According to DFT-r2SCAN, SrPbV2O8 (P-3) (on the lattice of SrGeV2O8) has an average high-frequency dielectric constant of 4.180, a static refractive index n(0) averaged over directions of 2.045 and a birefringence n∥ − n⊥ relative to the optic axis of -0.025.

According to MACE-MPA-0 (machine-learned potential), BaF6Mo (R-3m) (remark: doubtful: the cell is unstable against strain in DFT) has a Hill-averaged shear modulus GH of 16.73 GPa, a VRH Young's modulus of 44.36 GPa, a c11 of 68.67 GPa, a c12 of 37.44 GPa, a c13 of 22.23 GPa and a c33 of 80.83 GPa.

At the PET-MAD-S 1.6 (machine-learned potential) level, BaCaMg (Imma) shows a formation energy of -0.04 eV/atom.

According to DFT-HSE06, CuGeF6 (P-1) (-1% biaxial strain in the (001) plane) has a maximum spin magnetic moment on a single atom of 0.869 Bohr magnetons.

At the evGW0@r2SCAN level, LiNaO4Te (I-4) (uniaxially strained by +1.6% along [110]) shows a calculated lowest direct bandgap of 7.054 eV.

According to DFT-HSE06, Ge2SeS (Pmc21) (remark: doubtful: it includes the strain energy of another functional's geometry) has a mixing enthalpy with respect to Pnma GeSe and Pnma GeS of 6.333 meV/atom.

According to DFT-r2SCAN, Cu2O4Si (I-42d) (remark: doubtful) has a volume of 11.2 Å^3/atom.

At the r2SCAN+D3(BJ)-ATM level, cubic magnesium peroxide shows a volume of 9.3 Å^3/atom.

At the HSE06+D3(BJ) level, orthorhombic silicon disulfide (uniaxially strained by -2.25% along [010]) shows a calculated band-gap energy of 3.89 eV.

According to PET-OMAD-S (machine-learned potential), RhVZn (P4/nmm) (-3% biaxial (001) strain at constant perpendicular cell length) has a lowest optical-branch frequency at the BZ center (negative for an imaginary mode) of 112.1 cm-1.

According to AM05, ZrTaAg (P4/nmm) has a volume of 18.6 Å^3/atom.

At the rVV10 level, AsGeTe2Zr2 (P-4m2) shows a calculated band-gap energy of 0.00 eV.

At the HSEsol+SOC level, Cs3FO4Te (P-43m) (-1.5% (111) biaxial strain) shows a calculated lowest direct bandgap of 4.961 eV.

At the r2SCAN+D3(BJ) level, SiZn2 (Fm-3m) shows a calculated band-gap energy of 0.00 eV.

At the DFT-HSE06 level, GaAl2N3 (P4/nmm) shows a calculated lowest direct bandgap of 3.872 eV. In the lab, GaAl2N3 (alloy, P63mc) shows a band gap of 4.87 eV (film, optical transmittance and reflectance).

According to r2SCAN+D3(BJ), CuLiNaPS4 (I-4) (+1.6% biaxial (001) strain at constant perpendicular cell length) has a lowest optical-branch frequency at the BZ center (negative for an imaginary mode) of 75.56 cm-1, an average high-frequency dielectric constant of 5.082, a static refractive index n(0) averaged over directions of 2.254 and a birefringence n∥ − n⊥ relative to the optic axis of -0.015.

At the DFT-HSE06 level, MoNb4V (P-3m1) shows a formation energy of 0.00 eV/atom.

At the DFT-r2SCAN level, Ag4In2Sc5Ti (I4/mmm) shows a volumetric mass density of 6.340 g/cm^3, a mean nearest-neighbour distance of 2.938 angstrom, a unit-cell edge length a of 4.865 angstrom, a c lattice constant of 20.67 angstrom, an average distance from Sc to its 8 nearest neighbors of 2.989 angstrom and an average distance from Ti to its 8 nearest neighbors of 2.947 angstrom.

According to DFT (LDA), NaAlSe2 (C2/c) (-0.8% biaxial strain in the (001) plane) (remark: doubtful: it relaxed to a cell whose proportions differ from the given one's by over 8%) has a volume of 22.8 Å^3/atom.

At the r2SCAN0 level, O6PbSrTe (P312) (shear strain of +4.5% between the [0001] and [11-20] directions) shows a calculated band-gap energy of 4.38 eV.

According to DFT-PBEsol, GeHf3 (Pm-3m) has a formation energy of -0.32 eV/atom.

At the vdW-DF2 level, Ba2GaO4 (I4/mmm) shows a DOS near EF (about ±0.2 eV) of 1.374 states/eV per atom.

According to DFT-r2SCAN, Co3V2 (I4/mmm) (at 16 GPa) has a volume of 10.7 Å^3/atom.

At the rev-vdW-DF2 level, GeLi2S2Se2Sr (C2) (-1% (001) biaxial strain) shows an energy relative to the unstrained structure of 1.217 meV/atom and an average in-plane normal stress (+ tensile, − compressive) of -0.842 GPa.